DFT results

We ran r²SCAN+U on Ca2CoMnO5 (Ima2) and found that its volumetric mass density is 4.17 g cm⁻³ and its density of states at the Fermi energy is 0.055 per eV per atom.
When Ca2Bi (I4/mmm) is calculated with r²SCAN+rVV10, the atomic volume is 32.6 Å³ per atom. Experimentally, Ca2Bi (I4/mmm) has a volume of 30.71 Å³/atom (diffraction).
We ran r²SCAN+U on Cs2KFeF6 (P4/mmm) and found that its largest atomic magnetic moment is 4.02 Bohr magnetons, its magnetisation μ0M is 0.00 T and its min(E_non-FM) − EFM is -21 meV per magnetic atom.
We ran GGA-PBE on MnCo2 (I4/mmm) and found that its atomic volume is 11.1 Å³ per atom.
When NaNiCrCl6 (P-31c) is calculated with GGA-PBE, the atomic volume is 20.7 Å³ per atom.
We ran r²SCAN on BaAgSb2 (I4/mmm) and found that its magnetization M is 0.00 μB per atom.
When CoNi2B3 (Cmcm) is calculated with r²SCAN, the volumetric mass density is 7.40 g cm⁻³, the energy relative to competing phases is 3 meV per atom, the cohesive energy per atom is 5.69 eV per atom and the density of states at the Fermi energy is 0.33 per eV per atom.
When KEu2InS4 (I-42m) is calculated with r²SCAN+rVV10, the magnetization M is 1.75 μB per atom.
We ran r²SCAN on K2P4O11 (Fdd2) and found that its magnetization M is 0.00 μB per atom.
When RbHoO2 (R-3m) is calculated with HSE (remark: 4f levels left out), the calculated Eg (direct) is 5.28 eV.
We ran r²SCAN on KMgSb (P4/nmm) and found that its bulk modulus K is 25 GPa.
We ran r²SCAN on BaFeMo2O8 (P-3m1) and found that its E_f is -2.30 eV per atom.
When NaMnSe2 (C2/m) is calculated with r²SCAN, the E_f is -1.01 eV per atom.
We ran GGA-PBE on MnS (P4/nmm) and found that its volumetric mass density is 3.10 g cm⁻³ and its cohesive energy per atom is 4.13 eV per atom. When MnS (Fm-3m) is measured, the cohesive energy is 185 kcal/mol (six-coordinate structure). When MnS (cubic) is measured, the density is 3.99 g/cm³ (298 K).
We ran r²SCAN on LaIr2As2 (P4/nmm) and found that its magnetization M is 0.00 μB per atom.
We ran r²SCAN on GdAgAu (Imm2) and found that its magnetization M is 2.51 μB per atom.